Crystal & Space group & Case & measured & Functional & Result \\
\hline
SrKCO3F & P-6m2 & (11-20)-plane biaxial strain: +3%, cell clamped out of plane & unstrained SrKCO3F (P-6m2): optical gap 6.36 eV (single crystal, UV transmission cut-off wavelength) & PBE0@PBE & calculated minimum direct energy gap 6.396 eV \\
Al2GaB2N5 & R3m & -3.6% strain applied along the [0001] axis & - & DFT (PBE) & unit-cell edge length a 2.960 Å; c-axis length 34.77 Å; density ρ 4.066 g/cm³; mean nearest-neighbour (NN) spacing 1.693 Å; minimum distance from B to its nearest neighbors 1.495 Å; maximum first-shell B–neighbour separation r_max 1.499 Å \\